DFT results

compound & space group & measured & functional & volume [Å³ per atom] \\
\hline
TaIrSr₂O₆ & Fm3̄m & - & r²SCAN & 12.7 \\
NaCa2ScTe4 & P2/m & - & r2SCAN+rVV10 & 29.8 \\
K₄SeS & R3̄m & - & r2SCAN+rVV10 & 35.1 \\
PtGeAs & P2₁/c & - & r²SCAN & 18.2 \\
Al₂Fe₂Y₂C & C2/m & - & r²SCAN & 17.3 \\
HfIn₃F₇ & Cm & - & r²SCAN & 19.9 \\
RhZr₄C₂ & Cmcm & - & r²SCAN & 16.2 \\
YCaO₂Cl & C2/m & - & r²SCAN & 18.9 \\
Zr2NbS6 & C2/m & - & r2SCAN+rVV10 & 21.6 \\
GaPdY₂ & P4/mmm & - & r²SCAN & 22.1 \\
ZnRh₂Ca₈ & Cm & - & r²SCAN & 30.3 \\
C₆H₄Br₂S & P2₁/c & volume = 14.62 Å³/atom (173 K, diffraction) & r2SCAN+rVV10 & 13.9 \\